[HSE06] MoTi2Ge6 (space group C222), +1% biaxial strain in the (001) plane: calculated VBM–CBM gap = 0.00 eV
[HSE06] Ga2Te3 (space group I4_1md), on the lattice of Al2Te3: calculated VBM–CBM gap = 1.62 eV [experiment: unstrained Ga2Te3 (sphalerite, F-43m): band gap = 1.35 eV (298 K)]
[HSE06] MoO2 (space group C2/m): calculated VBM–CBM gap = 0.00 eV
[r2SCAN] wurtzite InSb (space group P63mc), +3.38% shear strain between [11-20] and [0001] (remark: doubtful: the gap is so narrow that the bands may be crossed or inverted): calculated VBM–CBM gap = 0.07 eV [experiment: unstrained InSb (ZnS type, F-43m): band gap = 0.17 eV (298 K)]
[N12-SX] Al2Mg6Sr (space group P4/mmm), +1.5% biaxial strain in the (001) plane, other dimensions held: calculated VBM–CBM gap = 0.00 eV
[PBEsol] NbMo2Ru3 (space group P-6m2): calculated VBM–CBM gap = 0.00 eV
[r2SCAN-L] AlGaIr4Ni2 (space group P4/mmm): calculated VBM–CBM gap = 0.00 eV
[SCAN] ZnIn5 (space group Pmma), on the lattice of Mg5Zn: calculated VBM–CBM gap = 0.00 eV
[HSE06] A15 V3Au (space group Pm-3n), -0.75% biaxial strain in the (111) plane: calculated VBM–CBM gap = 0.00 eV [experiment: unstrained V3Au (A15, Pm-3n): band gap = 0 eV (a metal, no gap)]
[revPBE0] GaLiNaSbS4 (space group P2/m), on the lattice of NaLiScSbS4: calculated VBM–CBM gap = 1.79 eV
[HSEsol] SnCs2Br4I2 (space group I4/mmm), on the lattice of Cs2SnCl4I2: calculated VBM–CBM gap = 1.33 eV [experiment: SnCs2Br4I2 (alloy, Fm-3m): optical gap = 1.63 eV (film, UV-vis-NIR absorption edge)]
[HSE06] Ti2N2S (space group Cmc2_1), -2% uniaxial strain along [001]: calculated VBM–CBM gap = 2.19 eV
[r2SCAN] ordered Rh5Sn0.5Ge2.5 (space group Pm): calculated VBM–CBM gap = 0.00 eV
[HSE06] Ga2Al2PSb3 (space group P1), P1 order with 50% unlike pairs: calculated VBM–CBM gap = 1.46 eV
[HLE16] Sc2Ba2O5 (space group P4/mmm), at 3 GPa: calculated VBM–CBM gap = 3.16 eV
[PBEsol] Ba2MnWO6 (space group I4/mmm) (remark: not the ground state): calculated VBM–CBM gap = 0.00 eV